First-principles data

According to GGA-PBE, HfSiC2 [P3m1] (+2% uniaxial strain along [1-100]) has a mean atomic volume of 13 Å3/atom.

Experiment gives YSe (Fm-3m) a volume of 23.19 Å³/atom (diffraction). According to PET-OMat-S (machine-learned potential), rock-salt yttrium monoselenide [Fm-3m] has a mean atomic volume of 24 Å3/atom.

When AlSb (F-43m) is measured, the volume is 28.86 Å³/atom (diffraction). According to GGA-PBE, wurtzite aluminum antimonide [P6_3mc] has a mean atomic volume of 30 Å3/atom.

At the PET-OMAD-S+D3(BJ) (machine-learned potential) level, tetragonal CaAl2Se4 [I-4] shows a mean atomic volume of 24 Å3/atom.